Within r2SCAN+rVV10, Y4Cd3In (R-3m) is found to have a bulk modulus B_0 of 65 GPa. Ni2Zn11 (I-43m) was studied in DFT (r2SCAN), where its volumetric mass density equals 8.11 g cm⁻³, its energy relative to competing phases equals -16 meV atom⁻¹, its cohesive energy of the solid equals 2.11 eV atom⁻¹ and its DOS at the Fermi level equals 0.13 per eV per atom. Within DFT (r2SCAN), the (100) facet of LiMgCuAl (F-43m) is found to have a γ_surf of 1.20 J m⁻². Bi8ScIr7O32 (P1) was studied in r2SCANh, where its E_f equals -1.09 eV atom⁻¹. La6IrO12 (R-3) was studied in r2SCAN, with faces that a learned potential relaxed and DFT didn't, where its E_form of a 5 nm particle from MLFF-relaxed slabs not re-relaxed in DFT equals -2.998 eV atom⁻¹. monoclinic double perovskite Sr2DyTaO6 was studied in hybrid DFT (HSE06) (remark: 4f levels left out), where its calculated min. direct gap equals 5.54 eV. In the lab, SrPt5 (P6/mmm) shows a volume of 18.35 Å³/atom (diffraction). SrPt5 (P6/mmm) was studied in DFT (r2SCAN), where its atomic volume equals 18.7 Å^3/atom. Experimentally, MnGa4 (Im-3m) has an ordered moment of 0.8 μB (cubic PtHg4 type, for Mn, 1.5 K, neutron powder diffraction). Within DFT (r2SCAN), MnGa4 (Im-3m) is found to have a maximum local magnetic moment of 1.90 μB, a J_s of 0.00 T, a magnitude of the spin polarization at the Fermi level of 0.00 % and an energetic preference for ferromagnetism over the lowest-lying alternative ordering of -148 meV per magnetic atom.